First-principles data

HSEsol run on cesium trichlorogermanate (CsGeCl3) (No. 40) finished: computed least direct gap = 4.75 eV, density = 3.01 g/cm³, energy above competing phases = 7 meV/atom; vs lab value: CsGeCl3 (hexagonal): density 3.15 g/cm³ (298 K)
G0W0@HSE06 run on NaBaSeF (P4/nmm), start: HSE06 finished: least direct gap by G0W0 from HSE06 = 5.03 eV, excess of the least direct gap over the band gap by G0W0 from HSE06 = 0.00 eV
r²SCAN+D4 run on GaI2Br (P21/c) finished: computed band gap = 2.74 eV
HSE run on CsTcO(OH)F2 (No. 62) finished: computed least direct gap = 3.18 eV, density = 4.97 g/cm³
r²SCAN run on NaPtGe (No. 198) finished: net magnetic moment = 0.00 μB/atom
r²SCAN run on Sr2Mn2FeCuP4 (No. 49) finished: formation energy = -0.87 eV/atom
r²SCAN run on Ba2Sr2Mn2Fe2O9 (No. 123) finished: volume = 13.8 Å³/atom
r²SCAN run on Li2AgF6 (No. 136) finished: density = 3.89 g/cm³, energy above competing phases = -3 meV/atom, cohesive energy = 3.23 eV/atom
r²SCANh run on ordered SiSe0.5S1.5 (No. 8) finished: computed least direct gap = 4.03 eV, density = 2.26 g/cm³, energy above competing phases = 2 meV/atom
HSEsol run on RbTl4Br2Cl3 (No. 71) finished: computed band gap = 3.17 eV
r²SCAN+U run on CdMnOF2 (No. 2) finished: largest atomic moment = 4.11 μB, magnetisation = 0.00 T, lead of parallel spins over the best other order = -9 meV per magnetic atom
r²SCAN run on GdZrAs (I4/mmm) finished: shear modulus = 47 GPa, Young's modulus = 119 GPa
r²SCAN run on Mn2GeSi2 (No. 54) finished: volume = 13.4 Å³/atom
rev-vdW-DF2 run on Ba2ZnP2 (No. 72) finished: net magnetic moment = 0.00 μB/atom
HSE run on BaSrBiTaO6 (No. 216) finished: computed band gap = 3.53 eV
r²SCANh run on olivine-type calcium thiosilicate finished: volume = 24.7 Å³/atom
HSE06 with spin-orbit coupling run on Rb2SiI6 (Fm-3m) finished: excess of the least direct gap over the band gap by HSE06 with spin-orbit coupling = 0.00 eV, narrowing of HSE06's band gap by spin-orbit coupling = 0.12 eV
HSE run on RbNbO3 (Imma) finished: computed band gap = 5.68 eV
r²SCAN run on La2CdBi4 (P-4m2), no spin finished: computed band gap = 0.00 eV
r²SCAN+rVV10 run on CsSn2Br4Cl (No. 140) finished: volume = 32.6 Å³/atom
r²SCAN+rVV10 run on caesium magnesium chloride (CsMgCl3) (No. 194) finished: formation energy = -2.35 eV/atom
r²SCAN run on Mn8Ir9Ga2 (No. 99) finished: formation energy = -0.41 eV/atom
GGA-PBE run on Zr2TaC3 (No. 71) finished: computed band gap = 0.00 eV
r²SCAN run on LaVO3 (Pnma) finished: volume = 12.0 Å³/atom; vs lab value: volume 12.11 Å³/atom (diffraction)
r²SCAN+U run on Ac2Ni2O5 (No. 123) finished: largest atomic moment = 1.53 μB, magnetisation = 0.00 T, lead of parallel spins over the best other order = -131 meV per magnetic atom
r²SCAN+rVV10 run on CoNbTe2 (No. 14) finished: volume = 22.8 Å³/atom; vs lab value: volume 22.37 Å³/atom (298 K, diffraction)
HSE run on KPtTe2 (C2/m) finished: computed band gap = 1.09 eV
GGA-PBE run on Zr3Ru3P2S (P-62m) finished: formation energy = -1.03 eV/atom
PBEsol+DMFT at 600 K run on LiCoN (No. 62), double counting: following, kelvin: 600 finished: magnetic ions' share of the states at the poorer edge of the gap by DMFT, taken as 0 if there is no gap or a wide band sets it = 0.0 %
GGA-PBE run on Cs4CuO4 (No. 12) finished: computed least direct gap = 0.27 eV
r²SCAN run on LuTiBi (I4/mmm) finished: net magnetic moment = 0.00 μB/atom
r²SCAN run on iridium disulphide (IrS2) (No. 60) finished: volume = 16.7 Å³/atom; vs lab value: IrS2 (Pnma): volume 16.54 Å³/atom (diffraction)